Simulation summary

| compound | space group | experiment | method | result |
|---|---|---|---|---|
| Mn3Nd4NiO12 | P-1, triclinic | - | r2SCAN+U | formation energy -2.88 eV per atom |
| ordered Hf0.5Ti0.5C | R-3m, rhombohedral | - | DFT (r2SCAN) | bulk modulus 250 GPa |
| La2Bi2Ti3O12 | I4/mmm | - | r2SCAN+rVV10 | magnetic moment 0.00 Bohr magnetons per atom |
| ordered Hg0.25Cd0.75Te | P-43m, cubic | - | r2SCAN+rVV10 | lattice thermal conductivity κa at room temperature from r2SCAN BTE calculations 1.24 W/(m K); b-axis lattice thermal conductivity at room temperature from the Boltzmann transport equation with r2SCAN 1.24 W/(m K); c-axis phonon thermal conductivity κph at room temperature (Boltzmann transport equation, r²SCAN meta-GGA) 1.24 W/(m K); thermal-conductivity-weighted median phonon mean free path at room temperature from r2SCAN BTE calculations 14.3 nm; mean κ_lat at room temperature with no phonon–isotope scattering (r2SCAN phonon BTE) 1.25 W/(m K); proportion of heat-carrying phonon scattering due to four-phonon interactions in an r2SCAN BTE calculation at room temperature 37.0 % |
| delafossite AgInO2 | R-3m, rhombohedral | volume 14.63 Å³/atom (diffraction) | r2SCANh | V/N 14.6 Å³ per atom |
| GdRuO4 | C2/c | - | hybrid DFT (HSE06) | calculated direct gap Eg^dir 2.27 eV |
| CuBe2GaTe4 | I-4 | - | hybrid DFT (HSE06) | calculated direct gap Eg^dir 1.82 eV; mass density 5.54 g/cc; decomposition energy ΔEd (compound minus competing phases) 14 meV/atom |
| Cu3Te12Y7 | P1, triclinic | - | hybrid DFT (HSE06) | calculated direct gap Eg^dir 1.77 eV |